Calculated properties

At the r2SCAN meta-GGA level, zircon (ZrSiO4) (+1.5% biaxial strain in the (110) plane) shows a total (electronic + ionic) dielectric constant of 13. Experimentally, unstrained ZrSiO4 (tetragonal, I41/amd) has a static permittivity of 12. At the DFT-LDA level, BaSF [C2/m] shows a V/N of 21 Å^3/atom. Measurements on it find a volume of 22.68 Å³/atom (293 K, diffraction). According to HSE06 hybrid DFT, MgVO3 [Cmcm] (+1.6% biaxial strain in the (100) plane, other dimensions held) has a magnetic moment of 0.2 μ_B/atom. According to r2SCAN meta-GGA, Be2Cd2SeS3 [Pm] has a V/N of 20 Å^3/atom. According to PET-OMat-S (machine-learned potential), Au2PdInSb [P3m1] has a lowest Γ-point phonon frequency excluding acoustic modes (imaginary reported as negative) of 62.56 cm^-1. At the GW (G0W0 from r²SCAN) level, SnSi2O6 [Ima2] shows a computed band gap of 6.4 eV. At the DFT-LDA level, BaCaF2Br2 [P4mm] (remark: doubtful: it includes the strain energy of another functional's geometry) shows an enthalpy of formation of -3.3 eV per atom. According to r2SCAN meta-GGA, MnRh [Pmma] (remark: not the ground state; doubtful) has an enthalpy of formation of 0.2 eV per atom.